DFT results

When a two-dimensional (2D) nanosheet of ScGe₂SbS₅ is calculated with HSE06 (remark: doubtful), the electron affinity χ is 4.3 eV.
When PbSi₂C₃ (P3m1, No. 156) is calculated with PBE, the softest optical mode frequency at q = 0 (negative if unstable) is 101.2 cm-1.
We ran PBEsol on spinel Sc₂MnSe₄ (-4.5% uniaxial strain along [001]) and found that its maximum site-projected spin moment is 4.044 μ_B, its strain energy is 5.041 meV per atom and its uniaxial normal stress (compression negative) is -1.339 GPa. Measurements on unstrained Sc2MnSe4 (Fd-3m) find an ordered moment of 3.57 μB (for Mn, 1.25 K, neutron powder diffraction).
We ran r2SCAN on AuAg₂Bi₂ (Cmce, No. 64) (+2.4% biaxial strain in the (100) plane, other dimensions held) and found that its average nearest-neighbor distance is 2.974 angstrom, its smallest first-neighbour distance of silver is 2.916 angstrom and its distance from Ag to its farthest first-shell neighbor is 3.057 angstrom.
When Ti4Nb2CN (P-3m1) is calculated with LDA, the D(E) averaged from about 0.2 eV below to about 0.2 eV above EF is 0.938 states/eV per atom.
We ran PBEsol on Fe (Fm3̄m, No. 225) (remark: doubtful) and found that its D(E) averaged from about 0.2 eV below to about 0.2 eV above EF is 1.605 states/eV per atom, its average Fermi velocity is 3.778 10⁵ m/s, its Voigt–Reuss–Hill shear modulus is 195.5 GPa, its aggregate Young's modulus Y (VRH) is 487.5 GPa, its elastic stiffness constant C11 is 478.3 GPa and its elastic stiffness constant C12 is 242.0 GPa. Experiment gives Fe (Im-3m) a shear modulus of 81.2 GPa (polycrystal, 10 MHz pulse-echo). Experiment gives Fe (α, Im-3m) a Young's modulus of 210 GPa (293 K).
We ran PET-MAD-S 1.6 (machine-learned potential) on TiHfSi₄ (F222, No. 22) and found that its softest optical mode frequency at q = 0 (negative if unstable) is 153.7 cm-1.
We ran PBE on HfZrTiN3 (C2/m) (-0.5% biaxial strain in the (001) plane) and found that its D(E) averaged from about 0.4 eV below to about 0.4 eV above EF is 0.316 states/eV per atom.
When Pb₄GeSn₃ (P2, No. 3) is calculated with LDA, the formation energy per atom is 0.1 eV/atom.
When K₂ClBr (R3̄m, No. 166) (+0.5% biaxial strain in the (0001) plane) is calculated with r2SCAN+D3(BJ), the theoretical band gap is 5.3 eV.
When In₂AlGaO₆ (R3, No. 146) (+1% biaxial strain in the (0001) plane) is calculated with PBEsol, the theoretical band gap is 2.0 eV.
We ran PBE+D3(BJ) on Hg₃S₂Se (C2, No. 5) and found that its V/N is 25 Å^3/atom.